Calculated properties

According to r2SCAN+D3(BJ), TiGeSi2O8 (Immm, orthorhombic) (-1.6% (001) biaxial strain) has an ε_s of 19. According to r2SCAN+D3(BJ)-ATM, SrInAlTe4 (P4/nbm, tetragonal) has an ε_s of 11. At the r²SCAN level, CdGe2O5 (C2/c) shows an ε_s of 12. At the r2SCAN+D3(BJ) level, LiVF6 (C2/m, monoclinic) (+2.4% [001] uniaxial strain, lateral dimensions fixed) shows an ε_s of 7. In experiments on unstrained GeO2 (P42/mnm), the static permittivity is 14.5 (single crystal, in the basal plane, infrared reflectance). According to r²SCAN, quartz-type GeO2 (+3% (0001) biaxial strain) has an ε_s of 6. At the r²SCAN level, ZnGa2STe3 (P1) shows an ε_s of 11. At the r²SCAN level, ScAsS3Se (P1, triclinic) (keeping the GaAsS3Se lattice) shows an ε_s of 10. At the r²SCAN level, Ba3MoO6 (C2/m, monoclinic) (+1.5% biaxial strain in (001), no Poisson relaxation) shows an ε_s of 46. At the GGA-PBEsol level, Mg2Zn2Se3Te (R3m, rhombohedral) (remark: doubtful) shows an ε_s of 9. According to r²SCAN, LiHTe (Ama2) has an ε_s of 5. According to GGA-PBEsol, MgCdO2 (I-42d, tetragonal) (remark: doubtful) has an ε_s of 8. According to r²SCAN, Sr2SnO4 (Cmce, orthorhombic) has an ε_s of 18. At the GGA-PBEsol level, LaZrPO6 (P312) shows an ε_s of 23. At the r²SCAN level, Ba3SrAu2O4Cl2 (Cm, monoclinic) shows an ε_s of 8. At the r²SCAN level, RbNaAuSb (Ama2, orthorhombic) (remark: doubtful) shows an ε_s of 15. When unstrained LaInO3 (orthorhombic perovskite, Pnma) is measured, the static permittivity is 23.7 (single crystal). According to r²SCAN, orthorhombic LaInO3 (under uniaxial strain of -2.25% in the [100] direction) has an ε_s of 25. According to r²SCAN, ZnHgTi2O6 (R3, rhombohedral) has an ε_s of 28. According to DFT-LDA, K2Li2SeTe (P4mm) (+2.4% uniaxial strain along [110]) has an ε_s of 9. At the r2SCAN+D3(BJ) level, Cs6Au4BrCl (I4/mmm, tetragonal) shows an ε_s of 8. As measured, unstrained CaO (NaCl type, Fm-3m) has a static permittivity of 12. According to r2SCAN+D3(BJ), rocksalt CaO (under uniaxial strain of -0.8% in the [110] direction) has an ε_s of 13. According to r²SCAN, cubic MgO2 (-1.5% biaxial strain in (001), no Poisson relaxation) has an ε_s of 6. When unstrained TiO2 (phase not stated) is measured, the static permittivity is 85 (at 10 GHz). At the GGA-PBEsol level, TiO2-II (Pbcn) (-1.5% biaxial strain in the (001) plane, other dimensions held) shows an ε_s of 57. According to r²SCAN, KCuH2 (C2/m) (+1% uniaxial strain along [001]) has an ε_s of 9. At the r2SCAN+D3(BJ)-ATM level, MgZnSb2O7 (C2, monoclinic) shows an ε_s of 11. At the r2SCAN+D3(BJ)-ATM level, MgY2F8 (C2/m, monoclinic) (under uniaxial strain of +3% in the [010] direction) shows an ε_s of 9. At the r²SCAN level, Y2GeO5 (Cmc2_1, orthorhombic) (+1% (001) biaxial strain) shows an ε_s of 14. At the GGA-PBEsol level, AgAlTe2 (I-42d) (-0.8% biaxial strain in the (110) plane) (remark: doubtful) shows an ε_s of 11. At the r²SCAN level, Cs2KLa3Te6 (C2/m, monoclinic) shows an ε_s of 12. According to r²SCAN, AgCu2PS4 (I-42m) has an ε_s of 10. At the GGA-PBEsol level, InAu2AsS4 (P1, triclinic) shows an ε_s of 14. According to GGA-PBEsol, LiMgH3 (R3c, rhombohedral) (+0.75% shear, axes [11-20] and [1-100]) has an ε_s of 11. According to GGA-PBEsol, Mg2CdHgZnTe5 (Cm) (remark: doubtful) has an ε_s of 12.